Calculated properties

Calculations on In₃AlAs₄ (Cm) (Cm ordered phase, 46% dissimilar pairs) with HSEsol yield a calculated E_gap of 0.63 eV. With LDA (VWN), we obtain for LaIrGe₃ (I4mm) (at 4 GPa) a calculated E_gap of 0.00 eV. Experiment gives LaIrGe3 (I4mm) at ambient pressure a band gap of 0 eV (a metal, no gap). With HSEsol, we obtain for CSiO4 (F-43m) a calculated E_gap of 7.59 eV. Calculations on SiSn (P6₃mc) with PBEsol (remark: doubtful: the gap is so narrow that the bands may be crossed or inverted) yield a calculated E_gap of 0.05 eV. With PBE0, we obtain for AlSb (F-43m) (-1.6% uniaxial strain along [110]) a calculated E_gap of 2.31 eV. In experiments on unstrained AlSb (F-43m), the band gap is 1.6 eV (300 K). With HSE06, we obtain for sodium metaniobate (NaNbO₃) (R3m) (biaxially strained by -1.5% in the (0001) plane) a calculated E_gap of 3.79 eV. Measurements on unstrained NaNbO3 (Pbcm) find a band gap of 3.28 eV (approximate). Calculations on Cs2PbZnBr6 (Pmm2) (at 2 GPa) with HSE06@PBE yield a calculated E_gap of 2.14 eV. With B3PW91, we obtain for SnSSe (P63mc) a calculated E_gap of 1.62 eV. Measurements on SnSSe (alloy, P-3m1) find a band gap of 1.59 eV (nanostructure, diffuse reflectance). With HSEsol, we obtain for CdI2-type stannic selenide a calculated E_gap of 0.91 eV. Measurements on it find a band gap of 1.0 eV (1T layered hexagonal (trigonal), optical absorption). Calculations on Sn₃GeO₈ (P2/m) with rev-vdW-DF2 yield a calculated E_gap of 0.62 eV. With PBEsol+D3(BJ), we obtain for Na₂MgSe₂ (Ibam) (uniaxial strain ∥ [001]: +2.4%) a calculated E_gap of 2.24 eV. With revTPSS, we obtain for MgAg₆Cl₈ (Fm3̄m) a calculated E_gap of 1.21 eV.